First-principles data

Compound, Space group, System, Functional, Remark, Result, expt.
monoclinic Li3Cu4NbO8, No. 12, +2.4% uniaxial strain along [001], GGA-PBEsol, -, magnetic moment 0.12 Bohr magnetons per atom, -
PbO, -, "two-dimensional structure, +0.5% uniaxial strain along a shortest lattice vector", SevenNet-0+D3(BJ) (machine-learned potential), without LO-TO splitting, highest Γ-point phonon frequency 456 cm-1, -
hexagonal WReS4, No. 187, -, LDA, -, density of states within about 0.2 eV of the Fermi energy 0.571 states/eV per atom, -
orthorhombic ZnTiO3, No. 74, -, GGA-PBEsol, -, ΔEf -2.36 eV/atom, ZnTiO3 (R-3): formation enthalpy -309.1 kcal/mol (298 K)
monoclinic CdMnS2, No. 8, -, PET-OMat-S (machine-learned potential), -, V/N 24.1 A^3/atom, -
trigonal ordered Na0.5Li2.5Bi, No. 156, -, LDA, -, ΔEf -0.54 eV/atom, -
tetragonal CeCu2SiGe, No. 107, -, LDA, -, magnetic moment 0.08 Bohr magnetons per atom, -
trigonal LaScO3, No. 156, -, GGA-PBEsol, -, CBM effective mass 1.01 m_e, -
tetragonal ordered Hf0.4Ti0.6N, No. 139, -, GGA-PBE, -, density of states within about 0.2 eV of the Fermi energy 0.389 states/eV per atom, -
cubic MgRh2Sn, No. 225, -, GGA-PBE, -, ΔEf -0.62 eV/atom, -
hexagonal Eu3Y7RhCd3, No. 194, -, PBE+U, -, magnetic moment 0.00 Bohr magnetons per atom, -
trigonal Pd2Mg3, No. 164, on the lattice of Pd2In3, LDA (VWN), -, density of states within about 0.2 eV of the Fermi energy 0.387 states/eV per atom, -
monoclinic ordered GaSe0.625S0.375, No. 8, -, r2SCAN+D3(BJ), -, average distance from the Ga site to its 4 nearest neighbors 2.414 Å, -
trigonal ordered HgSe0.5Te0.5, No. 156, -, Stillinger-Weber (force field), -, GH 16.06 GPa; VRH Young's modulus 43.20 GPa; C11 68.81 GPa; C12 36.85 GPa; C13 33.37 GPa; C33 72.77 GPa, -
tetragonal ordered Sc0.25In0.25Al0.5N, No. 111, -, GGA-PBEsol, -, V/N 12.5 A^3/atom, -
trigonal Hf2MoCN2, No. 156, -1.5% biaxial strain in the (0001) plane, GGA-PBEsol, -, theoretical band gap 0.00 eV, -
hexagonal Cr4ZnSiC2, No. 187, -, LDA, doubtful: it includes the strain energy of another functional's geometry, ΔEf -0.16 eV/atom, -
orthorhombic LaYAl2O6, No. 44, -, r²SCAN, -, ΔEf -3.67 eV/atom, -
cubic VSe, No. 225, started as R-3m, LDA, not the ground state, theoretical band gap 0.00 eV, -
monoclinic AlIn2Ga3N6, No. 8, +0.5% uniaxial strain along [100], GLLB-SC, -, hole conductivity effective mass (directional harmonic mean) 0.450 m_e, -
Mg3ZnO4, Pm-3m, -, HSE03, -, theoretical minimum direct band gap 5.005 eV, -
perovskite SrBiO3, -, +4.5% biaxial strain in the (001) plane, r²SCAN, -, V/N 16.5 A^3/atom, unstrained SrBiO3 (P21/c): volume 15.38 Å³/atom (diffraction)
BaSrTi2O6, Amm2, -, HSE, -, theoretical band gap 3.62 eV, "BaSrTi2O6 (alloy, Pm-3m): band gap 3.46 eV (film, optical absorption edge)"
FeSi-type RuSi, P213, "+3% biaxial strain in the (001) plane, other dimensions held", PET-MAD-S 1.6 (machine-learned potential), -, wavenumber of the lowest-lying optical phonon at the Brillouin zone centre (negative if imaginary) 132.7 cm-1, -